Computed values

PBE+D3(BJ) predicts that SiO2 (space group Fd-3m, No. 227) (uniaxial [001] strain of +2.4%, laterally clamped) (remark: doubtful) has a directionally averaged hole effective mass (harmonic mean) of 1.332 m_0.
GGA-PBEsol predicts that ordered Hf0.5Zr0.25Ti0.25O2 (space group C222, No. 21) (under biaxial strain of +4.5% in the (001) plane, other dimensions fixed) has a ⟨dNN⟩ of 2.058 Å, a shortest Ti–neighbor distance in the first coordination shell of 2.009 Å and a largest Ti–ligand distance in the first coordination shell of 2.107 Å.
PBEsol+SOC predicts that ScP2S4I (space group P4/mmm) has a N(E) within ~0.2 eV of EF of 0.291 states/eV per atom.
GGA-PBEsol gives LiNbS2 (space group P-3m1) a N(E) within ~0.4 eV of EF of 0.330 states/eV per atom and a total energy with respect to the P63/mmc-ordered phase of 287.3 meV/atom.
HSE06@PBE predicts that ordered Sn0.25Si0.75O2 (space group C2/m, No. 12) ((010) biaxial strain, ε = -1%) has a calculated bandgap of 5.6 eV.
PBE+D3(BJ) gives ordered Mg0.4Cd0.4Hg0.2Se (space group R3m, No. 160) a directionally averaged hole effective mass (harmonic mean) of 0.182 m_0.
r²SCAN predicts that a two-dimensional crystal of CrOCl (under an in-plane biaxial strain of +1.6%) has an E_vac − E_CBM of 4.8 eV.
GGA-PBEsol predicts that PdCoFe2 (space group Cmcm, No. 63) has an E_f of 0.1 eV per atom.
rSCAN predicts that a two-dimensional crystal of C (uniaxial strain εyy = -1%, y in-plane and ⊥ shortest lattice vector) has a vacuum work function of 4.3 eV.
GW (G₀W₀@PBE) gives Sc2InBN4 (space group Cm, No. 8) ((010) biaxial strain, ε = +1.5%) a calculated min. direct gap of 1.331 eV.
PET-OMat-S (machine-learned potential) predicts that NbErC2 (space group R-3m, No. 166) (remark: without LO-TO splitting) has an ω_max(Γ) of 646 cm⁻¹.
revPBE gives Ge2SeTe (space group R-3m) a calculated bandgap of 0.3 eV.
PBE0@PBE predicts that CsO3Cl (space group R3m) (+1.5% biaxial strain in the (11-20) plane) has a calculated bandgap of 7.9 eV.
MACE-MPA-0 (machine-learned potential) predicts that FeTiO3 (space group R3c, No. 161) (remark: not the ground state) has a V/N of 11 Å³ per atom. As measured, FeTiO3 (R-3) has a volume of 10.53 Å³/atom (diffraction).
GGA-PBEsol gives ZrO2 (space group P2_1/c, No. 14) (fixed TiO2 cell) a CBM effective mass of 0.90 m_0.
HSE06@PBE gives Sb2O3 (space group Fd-3m) a calculated bandgap of 4.0 eV. Measurements on it find a band gap of 4.2 eV (senarmontite).
PET-OMat-S (machine-learned potential) predicts that ordered Zr0.125Ti0.875N (space group C2/m, No. 12) ((001) biaxial strain, ε = +1%) has a V/N of 10 Å³ per atom.
GGA-PBE predicts that PbZr3Ba4O12 (space group Im-3m, No. 229) has a V/N of 16 Å³ per atom.
revPBE predicts that SnHgN2 (space group R3m, No. 160) has an E_f of 0.6 eV per atom.
rev-vdW-DF2 predicts that Sn2TiS4Se2 (space group P3m1, No. 156) ([1-100]–[0001] shear strain: +4.5%) has a strain energy of 1.528 meV/atom and a shearing stress (τ) of 0.516 GPa.
GGA-PBEsol predicts that Li2TaNbO6 (space group R3) (+1.12% shear strain between [11-20] and [0001]) has a strain energy of 0.311 meV/atom and a shearing stress (τ) of 0.878 GPa.
PBE+D3(BJ) gives trigonal Se a directionally averaged hole effective mass (harmonic mean) of 0.234 m_0. As measured, Se (P3221) has a hole mass of 1.4 m_e (trigonal, density-of-states).
HSE06@PBE gives Na5KS6 (space group Amm2, No. 38) a calculated bandgap of 1.8 eV.
PBE+D3(BJ) gives In2ZnTe4 (space group I-4, No. 82) (at 1.5 GPa) a calculated min. direct gap of 0.970 eV. Measurements on In2ZnTe4 (I-4) at ambient pressure find a smallest direct gap of 1.87 eV (reflectivity).
GGA-PBEsol gives PtNiGeSi (space group P21/m) a V/N of 14 Å³ per atom.
SevenNet-l3i5+D3(BJ) (machine-learned potential) predicts that KH2PO3Se (space group Cm) has an E_f of -1.5 eV per atom.
GGA-PBE gives HfTiCN (space group P4/mmm, No. 123) ((001) biaxial strain, ε = +2%) (remark: without LO-TO splitting) an ω_max(Γ) of 628 cm⁻¹.
LDA (VWN) gives VWS4 (space group P-6m2, No. 187) a net spin moment of 0.0 μ_B/atom.
PBE0@PBE gives ordered W0.75Mo0.25SeTe (space group Pmm2, No. 25) ((010) biaxial strain, ε = -1.5%) a calculated min. direct gap of 1.877 eV.
CHGNet 0.3.0 (machine-learned potential) gives Co3O4 (space group Fd-3m, No. 227) ((001) biaxial strain, ε = +1.5%) (remark: without LO-TO splitting) an ω_max(Γ) of 444 cm⁻¹. Measurements on unstrained Co3O4 (spinel, Fd-3m) find a highest zone-centre phonon of 691 cm⁻¹ (312 K, A1g, Raman-active modes only).
HSE gives NiAs-type TiSe a calculated bandgap of 0.0 eV.
GGA-PBEsol predicts that HfZr3O8 (space group P-42m) (-3% biaxial strain in the (110) plane, other dimensions held) (remark: doubtful) has a min. optical phonon freq. at Γ (imag. as negative) of 58.58 cm⁻¹.